First-principles data

Zn₄PbSe₅ (I4/mmm) by DFT-PBEsol -> ρ_calc 6.950 g cm⁻³, avg. NN distance rNN 2.593 Å, unit-cell edge length a 3.915 Å, c-axis lattice parameter 26.92 Å, ⟨d⟩ from the Zn site to its 6 NNs 2.725 Å
LiNbCl3 (P63/mmc) by DFT-PBEsol -> ρ_calc 2.502 g cm⁻³, avg. NN distance rNN 2.344 Å, unit-cell edge length a 7.741 Å, c-axis lattice parameter 5.274 Å, d_avg (Cl site to first-shell neighbours) 2.294 Å
Sn₅C₃Ge₂ (R3m) by DFT-PBEsol -> ρ_calc 6.383 g cm⁻³, avg. NN distance rNN 2.358 Å, unit-cell edge length a 3.541 Å, c-axis lattice parameter 55.69 Å, d_avg (Sn site to first-shell neighbours) 2.691 Å
MgGeSb₂ (Pna2₁) by DFT-PBEsol -> ρ_calc 4.525 g cm⁻³, avg. NN distance rNN 2.676 Å, unit-cell edge length a 7.606 Å, unit-cell parameter b 9.013 Å, c-axis lattice parameter 7.290 Å, ⟨d⟩ from the Sb site to its 4 NNs 2.731 Å
KCsF₂ (P4/mmm) by DFT-PBEsol -> ρ_calc 3.751 g cm⁻³, avg. NN distance rNN 2.847 Å, unit-cell edge length a 4.041 Å, c-axis lattice parameter 5.693 Å, ⟨d⟩ from the K site to its 6 NNs 2.854 Å
brownmillerite Sr2In2O5 (Ima2) by DFT (r2SCAN) -> ρ_calc 5.702 g cm⁻³, avg. NN distance rNN 2.169 Å, unit-cell edge length a 15.89 Å, unit-cell parameter b 6.079 Å, c-axis lattice parameter 5.846 Å, ⟨d⟩ from the Sr site to its 7 NNs 2.653 Å; vs observed: a = 15.84, b = 6.049, c = 5.81 Å (diffraction, on the paper's own axes)
Zr₂HfSe₆ (Immm) by DFT (LDA) -> ρ_calc 6.999 g cm⁻³, avg. NN distance rNN 2.731 Å, unit-cell edge length a 4.094 Å, unit-cell parameter b 6.589 Å, c-axis lattice parameter 14.69 Å, ⟨d⟩ from the Se site to its 4 NNs 2.797 Å
SiSn (Cm) by DFT-PBE -> ρ_calc 4.385 g cm⁻³, avg. NN distance rNN 2.545 Å, unit-cell edge length a 22.27 Å, unit-cell parameter b 4.254 Å, c-axis lattice parameter 7.470 Å, conventional unit cell angle β 109.5 °
TaAlCa₂O₆ (I4/m) by DFT (LDA) -> ρ_calc 5.917 g cm⁻³, avg. NN distance rNN 1.991 Å, unit-cell edge length a 5.303 Å, c-axis lattice parameter 7.667 Å, ⟨d⟩ from the Al site to its 6 NNs 1.880 Å
FeMnB (Ima2) by DFT-PBEsol -> ρ_calc 7.959 g cm⁻³, avg. NN distance rNN 2.099 Å, unit-cell edge length a 4.093 Å, unit-cell parameter b 4.980 Å, c-axis lattice parameter 4.978 Å, ⟨d⟩ from the Mn site to its 15 NNs 2.438 Å
Co₇Zr₄Ge₆ (Im3̄m), -0.5% strain applied along the [001] axis by DFT-PBE -> ρ_calc 8.254 g cm⁻³, avg. NN distance rNN 2.516 Å, shortest bond length from Zr to its first coordination sphere 2.781 Å, largest Zr–ligand distance in the first coordination shell 2.841 Å, mean lateral strain ε_lat 0.158 %
PdNi₅ (P3̄m1) by DFT-PBEsol -> ρ_calc 9.822 g cm⁻³, avg. NN distance rNN 2.454 Å, unit-cell edge length a 2.528 Å, c-axis lattice parameter 24.42 Å, ⟨d⟩ from the Ni site to its 12 NNs 2.494 Å
B2 RhY (Pm3̄m) by DFT-PBEsol -> ρ_calc 8.236 g cm⁻³, avg. NN distance rNN 2.929 Å, unit-cell edge length a 3.382 Å, ⟨d⟩ from the Rh site to its 8 NNs 2.929 Å; vs observed: a = 3.409 Å
HfSiC₂ (P3m1) by DFT-PBEsol -> ρ_calc 7.391 g cm⁻³, avg. NN distance rNN 1.972 Å, unit-cell edge length a 3.305 Å, c-axis lattice parameter 10.95 Å, ⟨d⟩ from the Hf site to its 4 NNs 2.113 Å
cubic perovskite SnPbO₃ (Pm3̄m) by DFT-PBEsol (remark: doubtful) -> ρ_calc 9.173 g cm⁻³; vs observed: SnPbO3 (phase not stated): density = 8.1 g/cm³
WTe₃O₁₂ (Pmm2) by rev-vdW-DF2 -> ρ_calc 6.588 g cm⁻³, avg. NN distance rNN 1.887 Å, unit-cell edge length a 3.781 Å, unit-cell parameter b 3.863 Å, c-axis lattice parameter 13.09 Å, ⟨d⟩ from the Te site to its 5 NNs 1.959 Å
PdB (Pnma) by DFT (r2SCAN) -> ρ_calc 9.083 g cm⁻³, avg. NN distance rNN 1.976 Å, unit-cell edge length a 6.491 Å, unit-cell parameter b 3.177 Å, c-axis lattice parameter 4.157 Å, ⟨d⟩ from the Pd site to its 7 NNs 2.450 Å
ReWSe₂Te₂ (P3m1) by PBE+D3(BJ) -> ρ_calc 10.07 g cm⁻³, avg. NN distance rNN 2.588 Å, unit-cell edge length a 3.361 Å, c-axis lattice parameter 13.20 Å, ⟨d⟩ from the Re site to its 6 NNs 2.618 Å
Se (C2/m) by PBE+D3(BJ) -> ρ_calc 5.955 g cm⁻³, avg. NN distance rNN 2.665 Å, unit-cell edge length a 6.738 Å, unit-cell parameter b 3.793 Å, c-axis lattice parameter 5.172 Å, conventional unit cell angle β 91.27 °; vs observed: Se (phase not stated): density = 4.79 g/cm³ (given as specific gravity)
hexagonal Mn₅Si₃ by DFT-PBE -> ρ_calc 6.061 g cm⁻³, avg. NN distance rNN 2.393 Å, unit-cell edge length a 6.891 Å, c-axis lattice parameter 4.783 Å, d_avg (Mn site to first-shell neighbours) 2.684 Å; vs observed: density = 5.985 g/cm³ (X-ray), a = 6.91, c = 4.814 Å (Mn5Si3 type)
Ag₃Sb₃Bi₂ (Pm), pressurized to 1.5 GPa by DFT-PBEsol -> ρ_calc 9.608 g cm⁻³, avg. NN distance rNN 2.876 Å, d_avg (Sb site to first-shell neighbours) 3.336 Å
PtPdSi (P6̄2m) by DFT-PBE -> ρ_calc 12.43 g cm⁻³, avg. NN distance rNN 2.458 Å, unit-cell edge length a 6.459 Å, c-axis lattice parameter 3.656 Å, ⟨d⟩ from the Pt site to its 4 NNs 2.455 Å
VZr₃C₄ (Pm3̄m), (110) plane strained biaxially by -2% by DFT (r2SCAN) -> ρ_calc 6.561 g cm⁻³, avg. NN distance rNN 2.253 Å, shortest bond length from Zr to its first coordination sphere 2.253 Å, largest Zr–ligand distance in the first coordination shell 2.288 Å, lattice strain Δd/d0 of the (110) planes 1.077 %
Al₄CuZr (Cmme) by DFT-PBEsol -> ρ_calc 4.259 g cm⁻³, avg. NN distance rNN 2.566 Å, unit-cell edge length a 5.231 Å, unit-cell parameter b 8.046 Å, c-axis lattice parameter 9.735 Å, ⟨d⟩ from the Zr site to its 2 NNs 2.616 Å